Calculated properties

Calculations on monoclinic Zr₂Ta₃Ge₄ (P2₁/c) with HSEsol yield a computed band gap of 0.0 eV.
Calculations on a neutral O interstitial in HfTaNbC3 (P3m1) (48-atom cell) with DFT-HSE06 yield a density of states within about 0.4 eV of the Fermi level of 0.291 states/eV per atom.
With r2SCAN+rVV10, we obtain for pyroxene SrCoGe₂O₆ (remark: doubtful: it includes the strain energy of another functional's geometry) an energy of formation of -2.1 eV per atom.
Calculations on trigonal In₅Ga₃Te₂Se₆ (P3m1) with HSE06+D3(BJ) yield a computed widest gap near the Fermi level of 0.738 eV and a computed gap between filled and empty levels of 0.738 eV.
With r2SCAN+rVV10, we obtain for Fe(Mo) in tetragonal TiWMo₂Si₈ (P4/mmm) (1 in 8) a density of states within about 0.4 eV of the Fermi level of 0.221 states/eV per atom.
When CrB2 (P6/mmm) is measured, the ordered moment is 0.5 μB (hexagonal C32 (AlB2-type), single crystal, for Cr, neutron scattering). Calculations on AlB2-type CrB2 (P6/mmm) with DFT-PBEsol yield a density of states within about 0.4 eV of the Fermi level of 0.753 states/eV per atom, a spin polarisation near the Fermi level of 43.64 % and a largest spin moment on one atom of 0.595 μB.
Calculations on the (110) surface of Sc4Ni2GaGe4 (C2/m) (11.4 Å film) with DFT-PBEsol yield a mean distance to the nearest neighbour of 2.494 Å, a distance between the film's outermost nuclei of 10.31 Å and a shortest distance between two atoms of 2.267 Å.
Calculations on a neutral Mg vacancy (site 1 of 3) in Mg3Cd2HgS6 (Cm) (36-atom cell, from the pure elements) with DFT-PBEsol yield a defect formation energy of 6.0 eV.
With DFT-PBEsol, we obtain for P substituting for S (site 6 of 8) in CdZn7S8 (Pm) (1 in 16) a substitution energy of 2.2 eV.
With optB88-vdW, we obtain for hexagonal YRu₆P₄ (P6̄m2) (remark: doubtful: the average over energy may be far from the value at the Fermi level itself, and can even change the other way) a density of states within about 0.4 eV of the Fermi level of 0.476 states/eV per atom.
With DFT-r2SCAN, we obtain for tetragonal Zr₄CoPt (I422) a density of states within about 0.2 eV of the Fermi level of 1.257 states/eV per atom.
Calculations on neutral Vac(Al) (site 4 of 5) in tetragonal ZnGa₃Al₁₂ (P4/mmm) (32-atom cell, from the pure elements) with MACE-MPA-0 (machine-learned potential) yield a defect formation energy of 0.4 eV.
With r2SCAN-L, we obtain for orthorhombic BaInAs (Pnma) (remark: doubtful: it includes the strain energy of another functional's geometry) an energy of formation of -0.9 eV per atom.
Calculations on neutral Vac(In) in tetragonal InGa₂AlSb₄ (P4̄2m) (32-atom cell, from the pure elements) with DFT-HSE06 (remark: doubtful: it includes the strain energy of another functional's geometry) yield a defect formation energy of 3.2 eV.
Calculations on the (1 1 0) cubic RhPdAgIn surface (F4̄3m) (9.0 Å film) with DFT-r2SCAN yield a mean distance to the nearest neighbour of 2.732 Å, a distance between the film's outermost nuclei of 7.108 Å and a shortest distance between two atoms of 2.692 Å.
Calculations on triclinic Ag₄In₄Te₇Se (P1) with MACE-MPA-0 (machine-learned potential) yield an energy of formation of -0.3 eV per atom.